rhombohedral KBa<sub>4</sub>Sr<sub>3</sub>Bi<sub>3</sub>Te<sub>3</sub> (#146) was studied in r²SCAN+rVV10, where its theoretical band gap E<sub>g</sub> equals 1.5 eV. Within DFT-r2SCAN, hexagonal Ir<sub>2</sub>B(0001) (#194) is found to have an E<sub>vac</sub> − E<sub>F</sub> of 5.2 eV. Within the study of doping limits (r²SCAN, against HSE06's band edges), BaTi2O5 (C2) is found to have an n-type Fermi-level pinning position below the conduction band edge of -0.32 eV. Within DFT-r2SCAN, Mg2BeAsBr3 (P-3m1) is found to have an E<sub>f</sub> of -1.3 eV/atom. triclinic ZrZnGa<sub>22</sub>As<sub>24</sub> (#1) was studied in DFT-r2SCAN, where its shear modulus μ equals 42 GPa and its Young's modulus (Y) equals 105 GPa. Experiment gives BaCrO4 (Pnma) a volume of 15.38 Å³/atom (diffraction). Within DFT-r2SCAN, tetragonal barium chromate (#88) is found to have a volume per atom of 16 A^3/atom. The (20-23) surface of Ta2WC3 (P-6m2) was studied in DFT-r2SCAN, where its surface formation energy equals 2.9 J/m2. orthorhombic ScAl<sub>4</sub>P<sub>5</sub> (#36) was studied in DFT-r2SCAN, where its density equals 2.37 g/cm3, its ΔE vs. competing phases equals 134 meV/atom and its cohesive energy (E<sub>coh</sub>) equals 4.33 eV/atom. Within DFT-r2SCAN, monoclinic K<sub>2</sub>Dy<sub>2</sub>Cu<sub>4</sub>Sc<sub>2</sub>S<sub>9</sub> (#12) is found to have a density of 4.50 g/cm3 and a ΔE vs. competing phases of -8 meV/atom. Within DFT-r2SCAN, orthorhombic BeGaAl<sub>2</sub>GeN<sub>5</sub> (#20) is found to have an E<sub>f</sub> of -1.1 eV/atom. Within r²SCAN+rVV10, hexagonal Tl<sub>4</sub>AlBr<sub>3</sub>Cl<sub>4</sub> (#173) is found to have a density of 5.36 g/cm3, a ΔE vs. competing phases of 32 meV/atom and a cohesive energy (E<sub>coh</sub>) of 3.20 eV/atom. orthorhombic potassium stannate (#62) was studied in derived from HSE06, and from the study of self-trapping (r²SCAN+rVV10, with the carrier's self-interaction removed), where its theoretical band-gap energy reduced by the depth of the small hole polaron level equals 2.18 eV.